Simulation summary

KAu2BN2 (I4/mmm) was studied in DFT-PBEsol, where its density of states within about 0.2 eV of the Fermi level equals 0.352 states/eV per atom.
α-lithium aluminium oxide (under biaxial strain of +1% in the (0001) plane) was studied in HSE06@PBE, where its computed smallest direct gap equals 7.862 eV.
Within DFT-PBE, rhombohedral ScTaPd2Ge2 (No. 160) is found to have a hole mass (harmonic mean over directions) of 0.791 m_e.
Within PW91, tetragonal K2NiO2 (No. 139) (under biaxial strain of -3.6% in the (001) plane) is found to have a volume of 19.1 Å³ per atom. Experiment gives unstrained K2NiO2 (I4/mmm) a volume of 20.06 Å³/atom (diffraction).
TiAl (P3m1) was studied in DFT-r2SCAN, where its density of states within about 0.2 eV of the Fermi level equals 0.811 states/eV per atom.
Within DFT-PBE, cubic Ba2ZrFeO6 (No. 225) (remark: doubtful) is found to have a volume of 13.3 Å³ per atom.
tetragonal PSN (Pb2ScNbO6) (No. 123) (fixed Ba2ScNbO6 cell) was studied in HSEsol, where its computed band gap equals 2.46 eV. Experiment gives unstrained Pb2ScNbO6 (alloy, Pm-3m) a band gap of 3.2 eV (optical absorption edge).
Within DFT-PBE, monoclinic NiFe (No. 12) is found to have a shortest distance from Ni to another atom of 2.509 Å.
Within DFT-PBEsol, rhombohedral InBP2 (No. 160) (under biaxial strain of -1.2% in the (0001) plane) is found to have a strain normal to the (0001) plane of 0.667 %.
Within DFT (LDA), In3B3N5P (P-6m2) is found to have a computed band gap of 0.00 eV.
monoclinic Sc2YAlN4 (No. 8) was studied in DFT-PBE, where its density equals 4.626 g/cm³, its mean distance to the nearest neighbour equals 2.150 Å, its lattice constant a equals 10.55 Å, its lattice constant b equals 3.175 Å, its lattice constant c equals 5.672 Å and its β of the conventional cell equals 98.30 °.
tetragonal Fe5B2Sn (No. 140) was studied in PET-OMat-S (machine-learned potential) (remark: without LO-TO splitting), where its highest zone-center phonon frequency equals 642 cm⁻¹.
monoclinic InAlSb2 (No. 8) was studied in MACE-MPA-0 (machine-learned potential), where its volume equals 32.8 Å³ per atom.
Within DFT (LDA), orthorhombic hafnium(IV) silicate (HfSiO4) (No. 65) (fixed HfGeO4 cell) is found to have a static dielectric constant of 34.0. Measurements on unstrained HfSiO4 (amorphous) find a static permittivity of 11.
gallium mononitride (GaN) (under biaxial strain of +0.75% in the (0001) plane) was studied in DFT-PBE, where its static dielectric constant equals 11.1. Measurements on unstrained GaN (wurtzite, P63mc) find a static permittivity of 8.9.
monoclinic Cd2As3I (No. 15) was studied in DFT-HSE06, where its computed smallest direct gap equals 1.806 eV.